Calculated properties

PBE gives Hf2ZrTi2N5 (Imm2) (+1.6% biaxial strain in (100), no Poisson relaxation) a mean density of states in a window of roughly ±0.2 eV centred on E_F of 0.417 states/eV per atom, a strain energy E_s of 10.48 meV per atom and an average in-plane stress (tensile positive) of 9.360 GPa. PBEsol gives Ga5P4As (R3m) (external pressure of 1 GPa) a ΔV/V_0 of -1.176 %. PBE+D3(BJ) predicts that ZrSnS2Se2 (P3m1) has a m_e* of 0.43 m0. PBE gives Mg2Zn3O5 (R-3m) a length of lattice vector a of 3.043 angstrom, a lattice parameter c of 37.26 angstrom, a crystallographic density D_x of 5.415 g/cc, an average nearest-neighbor distance of 2.143 angstrom, a d_min(Mg–first shell) of 2.121 angstrom and a maximum distance from Mg to its first-shell neighbors of 2.140 angstrom. GFN1-xTB (tight binding) gives SiGe (P3m1) ((10-10) plane strained biaxially by -1%) a lowest Γ-point phonon frequency excluding acoustic modes (imaginary reported as negative) of 53.41 1/cm. PBE gives a sheet of Mo2SeTe3 a length of lattice vector a of 3.494 angstrom, a b of 6.045 angstrom, an average nearest-neighbor distance of 2.641 angstrom and a vertical distance between the top and bottom atoms of 3.697 angstrom. PET-MAD-S 1.6+D3(BJ) (machine-learned potential) predicts that spinel MgGa2O4 (Fd-3m) ((001) plane strained biaxially by +4.5%) has a strain energy E_s of 22.61 meV per atom and an average in-plane stress (tensile positive) of 7.820 GPa. PBE predicts that GaAl3As3Sb (R3m) has a calculated bandgap energy of 0.64 eV. PBEsol predicts that HfTi2ZrO8 (Pmm2) (remark: without LO-TO splitting) has a maximum zone-center phonon frequency (no LO-TO splitting) of 692 1/cm. GFN1-xTB (tight binding) predicts that Mo2CoS4 (C2/m) ((001) plane strained biaxially by +1%) has a cell volume per atom of 16.2 A^3/atom. In experiments on unstrained Mo2CoS4 (C2/m), the volume is 15.82 Å³/atom (diffraction). PBEsol gives In2GaSb2As (Imm2) a lowest Γ-point phonon frequency excluding acoustic modes (imaginary reported as negative) of 37.44 1/cm. MACE-MPA-0 (machine-learned potential) predicts that CdHg5Te6 (P31m) (under +1.5% shear between [1-100] and [0001]) has a strain energy E_s of 0.289 meV per atom and a shearing stress (τ) of 0.167 GPa. PBEsol gives Zn5S2Se2Te (I-4m2) a lowest Γ-point phonon frequency excluding acoustic modes (imaginary reported as negative) of 45.29 1/cm. PBE+D3(BJ) predicts that Al6N5P (P-6m2) has a crystallographic density D_x of 2.212 g/cc, an average nearest-neighbor distance of 1.903 angstrom, a length of lattice vector a of 3.296 angstrom, a lattice parameter c of 20.97 angstrom and an average distance from the Al site to its 3 nearest neighbors of 1.903 angstrom. PBE gives a freestanding sheet of W3Se5S (ε_biax = +0.5% in plane) a calculated direct gap E_g,dir of 1.538 eV. LDA predicts that IrWS (Pmn2_1) has a heat of formation of 0.05 eV atom⁻¹.